## GeSb<sub>2</sub>STe<sub>3</sub>, ultrathin sheet
DFT (PBE) results
remark: doubtful
CBM depth below vacuum: 5.1 eV

## Hf2ZrNbSe8 (P-4m2)
DFT (PBEsol) results
volume per atom: 22 A^3/atom

## zinc tin oxide (ZnSnO<sub>3</sub>) (R3c), +2% biaxial strain in the (0001) plane
DFT-LDA results
remark: doubtful
direction-averaged optical dielectric constant: 5.501
isotropically averaged refractive index n(λ → ∞): 2.345

## lithium cobalt fluoride (LiCoF<sub>4</sub>) (I4<sub>1</sub>/amd)
DFT (PBE) results
net magnetization: 0.7 μB/atom

## wurtzite InN (P63mc)
r2SCAN meta-GGA results
remark: doubtful: so small a gap may close between the k-points
calculated energy gap: 0.1 eV
experiment: band gap 0.7 eV (wurtzite, 298 K, approximate)

## Sn (Fd-3m), at 8 GPa
GFN1-xTB (tight binding) results
volume per atom: 31 A^3/atom
experiment: Sn (Fd-3m) at ambient pressure: volume 34.19 Å³/atom (diffraction)

## sodium tin molybdenum oxide (Na<sub>2</sub>SnMoO<sub>6</sub>) (R-3)
HSE06@PBE results
calculated minimum direct energy gap: 4.353 eV

## tungsten oxide (WO<sub>3</sub>) (P4/nmm), -3% biaxial strain in the (110) plane, other dimensions held
DFT (PBE) results
remark: doubtful
minimum distance from W to its nearest neighbors: 1.752 Å

## ordered GeS<sub>0.5</sub>Se<sub>0.5</sub> (Pmc2<sub>1</sub>)
rev-vdW-DF2 results
calculated energy gap: 1.0 eV
experiment: GeS0.5Se0.5 (alloy, Pnma): band gap 1.28 eV (optical absorption)

## indium gallium aluminum nitride (InGa<sub>3</sub>Al<sub>2</sub>N<sub>6</sub>) (P3m1), +2% biaxial strain in the (11-20) plane, other dimensions held
DFT (PBEsol) results
effective mass of electrons: 0.17 m_0

## HgTe (P63mc)
PBE+D3 results
remark: without LO-TO splitting
highest-frequency Γ mode without LO–TO splitting: 136 cm^-1
experiment: HgTe (zinc blende, F-43m): highest zone-centre phonon 116 cm⁻¹ (film, 1.5 K, resonant Raman scattering)

## ordered BaGeSe<sub>1.5</sub>Te<sub>1.5</sub> (Cm)
DFT-LDA results
density of states within about 0.2 eV of the Fermi energy: 0.356 states/eV per atom

## tantalum tungsten chromium phosphide (TaWCr<sub>2</sub>P<sub>4</sub>) (Amm2), +6.75% shear strain between [100] and [010]
SCAN results
density of states within about 0.2 eV of the Fermi energy: 0.384 states/eV per atom
elastic strain energy: 36.98 meV per atom
tangential stress: 12.85 GPa

## hcp Cu (P6<sub>3</sub>/mmc)
r2SCAN meta-GGA results
density of states within about 0.2 eV of the Fermi energy: 0.308 states/eV per atom
average electron speed at the Fermi level: 10.11 10⁵ m/s

## PtNi3Si4 (Pm), -0.5% biaxial strain in the (100) plane
DFT (PBE) results
volume per atom: 13 A^3/atom

## copper cadmium tin oxide (Cu<sub>2</sub>CdSnO<sub>4</sub>) (P-3m1), at 1 GPa
PBE+D3(BJ) results
cell length a: 3.265 Å
c-axis lattice parameter: 10.99 Å
theoretical density: 6.912 g/cm3
⟨d<sub>NN</sub>⟩: 2.123 Å
minimum distance from Cu to its nearest neighbors: 2.042 Å
longest Cu–neighbour distance in the first coordination sphere: 2.042 Å

## Eu-Zn-In compound Eu<sub>2</sub>Zn<sub>5</sub>In (Cmcm)
PBE+U results
cell length a: 4.572 Å
b lattice parameter: 16.95 Å
c-axis lattice parameter: 9.369 Å

## Li2Au (R3m)
SCAN results
calculated energy gap: 0.0 eV

## NbSnS<sub>2</sub>Se<sub>2</sub> (P2/m), -2.4% biaxial strain in the (100) plane, other dimensions held
DFT-LDA results
calculated energy gap: 0.0 eV

## ordered CdSe<sub>0.5</sub>Te<sub>0.5</sub> (P3m1)
RPBE+D3+SOC results
remark: doubtful: the gap is so narrow that the bands may be crossed or inverted
calculated energy gap: 0.1 eV

## CaNbO2S (P4/mmm), on the lattice of SrNbO2S
LAK results
calculated energy gap: 0.0 eV

## titanium iron tin carbide (Ti<sub>2</sub>Fe<sub>4</sub>SnC) (P4/mmm), -3.6% biaxial strain in the (100) plane, other dimensions held
DFT-LDA results
DOS(E<sub>F</sub>): 0.151 states/eV per atom
elastic strain energy: 56.06 meV per atom
mean in-plane stress σ<sub>∥</sub> (positive = tensile): -24.85 GPa

## yttrium aluminum nitride (YAl<sub>2</sub>N<sub>3</sub>) (P3m1)
MACE-MPA-0+D3(BJ) (machine-learned potential) results
volume per atom: 13 A^3/atom

## barium hafnium zirconium oxide (Ba<sub>3</sub>HfZr<sub>2</sub>O<sub>9</sub>) (P4/mmm)
WC results
calculated minimum direct energy gap: 3.384 eV

## Cd4SeTe3 (P-4m2)
DFT (PBEsol) results
reciprocal of the direction-averaged inverse hole effective mass: 0.138 m_0
isotropic shear modulus μ (Hill approximation): 14.49 GPa
Hill Young's modulus E<sub>H</sub>: 39.17 GPa
elastic modulus C<sub>11</sub>: 68.54 GPa
elastic modulus C<sub>12</sub>: 26.85 GPa

## ordered Sn<sub>0.5</sub>Ge<sub>0.5</sub>O (P4/nmm)
HSE06@PBE results
calculated energy gap: 1.3 eV

## molybdenum selenide (MoSe<sub>2</sub>), ultrathin sheet
PBE0@PBE results
ionization energy: 5.9 eV

## Ag-Zn compound AgZn (Pm-3m), on the lattice of CuZn
CHGNet 0.3.0 (machine-learned potential) results
compression modulus: 310 GPa

## manganese ruthenium platinum nitride (Mn<sub>6</sub>RuPtN<sub>2</sub>) (P4/mmm)
r2SCAN meta-GGA results
density of states within about 0.2 eV of the Fermi energy: 0.681 states/eV per atom
near-E<sub>F</sub> spin polarization: 28.24 %
largest single-site spin moment (m<sub>max</sub>): 3.404 μ_B

## Mo-Co compound MoCo<sub>2</sub> (P6<sub>3</sub>/mmc), on the lattice of TaCo2
r2SCAN meta-GGA results
density of states within about 0.4 eV of the Fermi energy: 1.029 states/eV per atom
near-E<sub>F</sub> spin polarization: -35.41 %
largest single-site spin moment (m<sub>max</sub>): 1.760 μ_B

## Nb-W-Co compound NbWCo<sub>6</sub> (P-6m2), -2.4% biaxial strain in the (0001) plane
DFT (PBEsol) results
density of states within about 0.2 eV of the Fermi energy: 0.946 states/eV per atom
elastic strain energy: 26.20 meV per atom
mean in-plane stress σ<sub>∥</sub> (positive = tensile): -15.88 GPa

## sodium bismuth oxide (NaBiO<sub>2</sub>) (C2/m)
HSE06@PBE results
calculated energy gap: 2.5 eV